Ba2 Bi1 O6 Ta1 (R-3), Ta-site Na, 1 in 4 by GGA-PBEsol -> theoretical widest gap in the density of states around EF 1.509 eV, theoretical HOMO-LUMO gap 0.000 eV [experiment: Ba2 Bi1 O6 Ta1 (R-3): band gap = 3.2 eV (film, 40 nm, optical absorption)]
Al2 Li4 S3 Se5 Tl2 (P1) by GGA-PBEsol -> avg. distance from S to its 4 NNs 2.428 angstrom
Co2 Fe6 Ni2 Pd1 Pt1 (Cm) by GAM -> average DOS within approximately ±0.4 eV of the Fermi level 0.886 states/eV per atom, spin polarization P close to the Fermi level -70.36 %, largest on-site spin moment 2.951 μ_B
In1 Mg3 Zn2 (P4/mmm) by GGA-PBEsol -> heat of formation -0.08 eV per atom
Co1 Ni4 Pt4 (I4/mmm), Ni-site Ag, 1 in 12 by HSE12 (remark: doubtful: the cells may be in different spin or electronic states, so their differences needn't come from the stated change) -> average DOS within approximately ±0.4 eV of the Fermi level 0.329 states/eV per atom, spin polarization P close to the Fermi level -18.71 %, total spin moment per cell 23.29 μ_B
As1 Cu1 Mg1 (P3m1), (11-20) facet, 4.1 Å film by r²SCAN -> VBM depth below vacuum 4.80 eV
Mo1 Ni1 O4 (Cmcm), (110) facet, 14.1 Å film by HSE -> largest on-site spin moment 1.756 μ_B
C1 N1 (Pnnm), N-site Be, 12.5% Be by rev-vdW-DF2 -> theoretical widest gap in the density of states around EF 2.364 eV, theoretical HOMO-LUMO gap 0.000 eV
Fe4 Ge2 Hf1 (P42/mnm), neutral Ge vacancy, 28-atom cell, from the pure elements by LDA (remark: doubtful: it includes the strain energy of another functional's geometry) -> E_form 3.73 eV
Cr4 Sc1 Ta1 (F-43m), Ta-site Mo, 12.5% Mo by TM -> average DOS within approximately ±0.4 eV of the Fermi level 0.644 states/eV per atom
Rh3Bi2S2 (I213), neutral Bi interstitial, 28-atom cell by HSE -> average DOS within approximately ±0.4 eV of the Fermi level 0.336 states/eV per atom
gamma′-Cu3Al, Cu-site Ni (site 2 of 2), 1 in 24 by r²SCAN -> a-axis lattice constant 4.186 angstrom, cell length b 5.157 angstrom, unit cell dimension c 4.445 angstrom, mean distance between the dopant and its 12 nearest neighbours 2.553 angstrom, relative variation of the volume per atom -0.448 %
Mo1 W2 (I4/mmm), (100) facet, 11.0 Å film by HSE -> electron work function 3.93 eV
GdBiS3 (Cm) by GGA-PBEsol -> volume 28.4 Å3/atom
Ni1 Pt1 Si2 Ti2 (R3m), neutral Si vacancy (4-fold site), 24-atom cell by HSE -> theoretical widest gap in the density of states around EF 0.386 eV, theoretical HOMO-LUMO gap 0.067 eV
Be1 Hg6 Te7 (R3), neutral Te vacancy (site 1 of 3), 28-atom cell by GGA-PBEsol -> average outward relaxation of the first-neighbor shell around the defect -0.248 angstrom, maximum displacement of a host atom from its unrelaxed position 2.176 angstrom
La4 Sc1 (I4/mmm), (110) facet, 10.2 Å film by r²SCAN -> electron work function 2.75 eV
Ba2FeGe2O7 (P-421m) by HISS (remark: doubtful) -> theoretical widest gap in the density of states around EF 3.374 eV
Ag2 Ba4 N1 (P21/m) by MS-PBEl -> average DOS within approximately ±0.4 eV of the Fermi level 0.666 states/eV per atom
Ge1 Hg1 Se1 (P3m1), (11-20) facet, 7.9 Å film by WC (remark: doubtful: it includes the strain energy of another functional's geometry) -> surface formation energy 0.27 J/m²
Mn1 Sb1 Ti1 (P4/nmm), (001) facet, 18.1 Å film by r²SCAN+rVV10 -> electron work function 3.64 eV
Sc5ZrRh6 (Cmmm), (010) surface, 6.7 Å film by r²SCAN -> mean nearest-neighbor separation 2.733 angstrom, extent of the slab's atomic coordinates along the surface normal 4.739 angstrom, shortest interatomic distance 2.666 angstrom
As4 S4 Si3 Sn1 (P1) by HSE06+D3 (remark: doubtful: the cell and its end members may not have kept one structure) -> SiAsS–SnAsS mixing energy (P-1 endmembers as reference) 9.519 meV atom⁻¹
N1 Sc1 Ti1 (Pnma) by GGA-PBEsol -> minimum optical phonon frequency ω_min at the Γ point (imaginary modes negative) 18.49 cm⁻¹
Ge1 Si2 (P2/m), neutral Si vacancy (next to 2 Ge and 2 Si), 48-atom cell, Ge-rich by r²SCAN -> E_form 3.48 eV
Al1 Ca2 Ga4 Zn3 (P-4m2), neutral native Ca interstitial, 30-atom cell by r²SCAN+SOC -> average DOS within approximately ±0.4 eV of the Fermi level 0.229 states/eV per atom
In2 O5 Sn1 (Cmcm), In-site Ge, 1 in 8 by r²SCAN -> a-axis lattice constant 3.972 angstrom, cell length b 10.70 angstrom, unit cell dimension c 10.56 angstrom, mean distance between the dopant and its 6 nearest neighbours 2.083 angstrom, relative variation of the volume per atom -0.883 %
Co1 Ge1 Ni1 (P-62m), (10-10) facet, 17.1 Å film by r²SCAN+rVV10 (remark: doubtful: it includes the strain energy of another functional's geometry) -> surface formation energy 1.63 J/m²
Ag2 Ba1 Sb2 (P4/nmm), (110) facet, 4.8 Å film by r²SCAN -> average DOS within approximately ±0.2 eV of the Fermi level 0.414 states/eV per atom
Sr2HfSe4 (P21/m) by HSE -> theoretical band-gap energy 2.96 eV
Al7 Cd1 Sr2 (P-4m2) by OFR2 -> average DOS within approximately ±0.4 eV of the Fermi level 0.239 states/eV per atom
Co1 Ir4 (I4/m), (110) facet, 12.6 Å film by r²SCAN -> net spin moment 0.46 μB per atom